Simulation summary

Crystal; Symmetry; System; Method; Remark; Result; measured
Ba5Nb8O18; P4/mmm; -; r2SCAN, for the best-conducting or the mean polarisation; above a zero of ε1 at 2.22 eV that is too damped to count; ħω_p of the lowest plasmon (most conductive polarisation or polarisation average) 13.54 eV; -
wurtzite BP; -; -; PBEsol, Reuss's bound at 300 K; -; B_R (300 K, PBEsol) 165 GPa; BP (cubic zinc-blende, F-43m): bulk modulus = 179 GPa (single crystal, 300 K, single-crystal synchrotron XRD in diamond anvil cell)
Rb2CuSb; Cmcm; -; r2SCAN+rVV10; -; heat of formation -0.4 eV atom⁻¹; -
rhombohedral NaSiP; R3m; -; PBE; -; "minimum directional electron effective mass 0.25 m_e; largest principal value of the conduction-band effective mass tensor 0.51 m_e; electron density-of-states effective mass 1.03 m_e; CB to CB+1 separation ΔE at the CBM k-point 1.53 eV; closest approach in energy of the next band to the lowest conduction band in the vicinity of the CBM 1.30 eV; smallest principal effective mass of holes 0.20 m_e"; -
trigonal PbF₂; P3̄m1; start: r²SCAN; GW (G0W0 from r2SCAN); -; calculated VBM–CBM gap 4.4 eV; PbF2 (CaF2 type, Fm-3m): band gap = 5.0 eV (approximate)
orthorhombic TlF; Pbcm; -; r2SCAN; -; "electron density-of-states effective mass 1.10 m_e; minimum directional electron effective mass 0.33 m_e; largest principal value of the conduction-band effective mass tensor 0.52 m_e; CB to CB+1 separation ΔE at the CBM k-point 0.12 eV; hole density-of-states effective mass 7.04 m_e; smallest principal effective mass of holes 2.01 m_e"; -
orthorhombic CaNbO₃(OH); Pca2₁; -; r2SCAN; -; heat of formation -2.7 eV atom⁻¹; -
tetragonal HfSiSe; P4/nmm; wavelength: 633, thickness: 10; PBEsol; -; "C* 0.00; planar-surface α_s 52 %; VLT of a 10 nm film 29 %; hyperbolic window width ΔE 0.02 eV"; -